Calculated properties

- strontium orthovanadate (Sr3V2O8) (No. 166): LC-ωPBE calculated energy gap 10.82 eV [experiment: optical gap = 3.75 eV (powder, diffuse reflectance edge)]
- As3Ga4InP2 (No. 160), at 4 GPa: PET-OMAD-S (machine-learned potential) lowest ω_opt(Γ) (< 0 if imaginary) 35.73 cm⁻¹
- Ni-Cu-Al compound NiCuAl (No. 44): GGA-PBEsol (remark: without LO-TO splitting) highest-frequency Γ mode without LO–TO splitting 312 cm⁻¹
- gallium aluminum phosphide Ga2Al3P5 (No. 119), at 3 GPa: HISS volume 19.6 A^3/atom
- InAl2P2As (I-4m2), -3.6% uniaxial strain along [110]: GFN1-xTB (tight binding) E(ε) − E(0) 4.995 meV/atom, tension-positive uniaxial stress -1.856 GPa
- strontium lanthanum gold phosphide SrLaAu2P2 (No. 164), uniaxially strained by -1.2% along [11-20]: HSE06 lowest ω_opt(Γ) (< 0 if imaginary) 65.78 cm⁻¹
- TaMo2C3 (P-6m2): SevenNet-l3i5 (machine-learned potential) volume 10.8 A^3/atom
- AsCsMg2NaSb (No. 44): GGA-PBEsol directionally averaged hole effective mass (harmonic mean) 0.538 mₑ, Hill-averaged shear modulus G_H 9.62 GPa, modulus of elasticity (Hill average) 24.74 GPa, maximum zone-centre vibrational frequency of the computational cell 318.6 cm⁻¹, excess enthalpy over a mechanical mixture of P4mm CsNaMg2Sb2 and P4mm CsNaMg2As2 6.615 meV/atom, ν_VRH 0.285